Computed values

| Formula | Space group | System | Functional | Remark | Result | lab value |
|---|---|---|---|---|---|---|
| YLuTa₂O₈ | P2, No. 3 | +2.4% biaxial strain in the (010) plane, other dimensions held | DFT-r2SCAN | - | CBM effective mass 2.05 m_e | - |
| 2H-CuAlO2 | P63/mmc | - | DFT-PBE | - | mean atomic volume 10 Å³/atom | volume = 9.99 Å³/atom (diffraction) |
| Ge₂BiSbTeSe₄ | Cm, No. 8 | -1.2% biaxial strain in the (100) plane | DFT-PBE | - | longest Ge–neighbour distance in the first coordination sphere 3.035 Å; out-of-plane strain normal to (100) 0.761 % | - |
| σ-Ta₂Al | - | +1% uniaxial strain along [110] | EAM (force field) | - | strain-induced change in total energy 0.756 meV/atom; uniaxial normal stress (compression negative) 1.329 GPa | - |
| TiNbCSi | R3m | - | SevenNet-l3i5 (machine-learned potential) | - | mean atomic volume 14 Å³/atom | - |
| Au₁₀CdSn | C2, No. 5 | +1.5% biaxial strain in the (001) plane, other dimensions held | SevenNet-l3i5 (machine-learned potential) | - | strain-induced change in total energy 5.827 meV/atom; average in-plane normal stress (+ tensile, − compressive) 3.166 GPa | - |
| PbSi₅ | P3m1, No. 156 | - | DFT-r2SCAN | without LO-TO splitting | highest phonon wavenumber at q = 0 (without LO–TO splitting) 485 cm-1 | - |
| TiSiN2O | Cc | +1% uniaxial strain along [001] | DFT-PBEsol | - | mean atomic volume 14 Å³/atom | - |
| ScBi2FeO6 | R3 | -1% biaxial strain in the (0001) plane | DFT-PBEsol | not the ground state | maximum site-projected spin moment 3.677 μ_B; strain-induced change in total energy 2.401 meV/atom; average in-plane normal stress (+ tensile, − compressive) -2.981 GPa | - |
| PbSnCl₄ | C2/m, No. 12 | - | rev-vdW-DF2 | - | heat of formation -1.2 eV per atom | - |
| FeCoNi | Amm2 | - | DFT-PBE | - | magnetic moment per atom 1.6 μB per atom | Fe0.3333Co0.3333Ni0.3333 (alloy, Fm-3m): saturation moment per atom = 1.7 μB (5 K, SQUID magnetometry) |
| Rb₆ClBr₅ | C2/m, No. 12 | - | SevenNet-l3i5 (machine-learned potential) | - | bulk modulus B 14 GPa | - |